Simulation summary

r2SCAN+rVV10 gives CuAlCl₄ (cuprous aluminum chloride) (I4̄) a calculated band gap of 3.21 eV. In the lab, CuAlCl4 (P-42c) shows an optical gap of 4.39 eV (powder, diffuse reflectance). Our DFT code (r2SCAN) gives SnSe with 10^18.65 sodium dopant atoms per cubic centimetre, synthesized at 430 °C with the anion share set to 1 a log10 of the holes per cm³ of 19.83, an acceptor level of 0.00104 eV, a log10 of the compensating charge per cm³ of 12.75, a log10 of the solubility per cm³ of 20.25 and a supersaturation of -0.319 eV. VASP (r2SCAN) gives GaAs doped with germanium to a concentration of 1.5×10¹⁴ cm⁻³ at a strain of +0.4% (remark: the next with an even envelope) a splitting to the next level of 16.3 meV. r2SCAN+rVV10 predicts that the Pd₃TlH (221) surface (Pm3̄m) has a surface energy of 1.48 J/m2. Our DFT code (LDA) gives F/Si(111) at +2% strain a grafting energy of -0.854 eV per site and an ionisation potential of 6.51 eV. DFT-r2SCAN gives ScNiSi₃ (Cmmm) a density of 4.14 g/cm³, an energy above competing phases of -22 meV/atom, a cohesive energy of 5.18 eV/atom and a states at Fermi level of 0.24 per eV per atom. Measurements on ScNiSi3 (Amm2) find a density of 4.09 g/cm³ (measured density). PBEsol ΔSCF, scaled to measurement predicts that CaP₃O₈F (P2₁) has an energy of Ce³⁺'s lowest 4f-5d absorption of 4.24 eV and an energy of Ce³⁺'s 5d-4f emission of 4.11 eV. r2SCAN+rVV10 predicts that brannerite-type zinc metavanadate (C2/m) has a net moment of 0.00 μB/atom.